| Crystal | Symmetry | System | Functional | Remark | Result | experiment |
|---|---|---|---|---|---|---|
| Hg2Zn2Se3Te | No. 5 | - | PBE0 | - | largest normal-mode wavenumber at the simulation cell's Brillouin-zone center 207.9 cm^-1 | - |
| Ti2W5 | No. 166 | - | PBEsol | - | lowest zone-centre optic mode frequency (negative when imaginary) 127.4 cm^-1 | - |
| BaAu2SiTe3Se | No. 1 | - | DD-r²SCANH | - | computed lowest direct band-gap energy E_dir 1.682 eV | - |
| PbCdSn2Te4 | No. 10 | -2.4% uniaxial strain parallel to [001] | r²SCAN | - | lowest zone-centre optic mode frequency (negative when imaginary) 13.93 cm^-1 | - |
| LuScS2BrCl | No. 25 | - | LDA | doubtful | hole effective mass (harmonic mean over directions) 0.551 mₑ | - |
| SrYAgSe3 | Cmcm | - | r²SCAN | - | lowest zone-centre optic mode frequency (negative when imaginary) 41.04 cm^-1 | - |
| Sr2Sc2O5 | No. 123 | lattice parameters set to Ba2Sc2O5 values | HSE06 | - | computed band gap E_g 3.38 eV | - |
| rocksalt ZrN | - | +3% (111) biaxial strain | r²SCAN+D3(BJ) | - | V/N 12.3 Å3/atom | unstrained ZrN (Fm-3m): volume 11.99 Å³/atom (diffraction) |
| B2NP | No. 31 | - | LDA | - | bulk modulus 238 GPa | - |
| Al3Ga2PAs4 | No. 44 | - | r²SCAN+SOC | - | formation energy -0.58 eV/atom | - |
| PdGa2F6 | No. 225 | - | TASK | - | hole effective mass (harmonic mean over directions) 1.959 mₑ | - |
| RbKSe | Pnma | - | MACE-MPA-0 (machine-learned potential) | - | formation energy -1.08 eV/atom | - |
| Mn3Pb | P63/mmc | - | PBEsol | - | lowest zone-centre optic mode frequency (negative when imaginary) 22.14 cm^-1 | - |
| CsAgF6 | No. 166 | at p = 1.5 GPa | vdW-DF-cx | - | V/N 16.8 Å3/atom | - |
| InSbS2 | No. 123 | - | PBEsol | - | elastic modulus C44 8.00 GPa; Hill-averaged Poisson ratio 0.376; polycrystalline longitudinal elastic wave velocity v_l 4.069 km s⁻¹; transverse sound velocity v_t of the polycrystalline aggregate 1.813 km s⁻¹; Debye temperature (elastic) 215.6 K | - |
| Al4P3As | No. 38 | - | optPBE-vdW | - | computed band gap E_g 1.49 eV | - |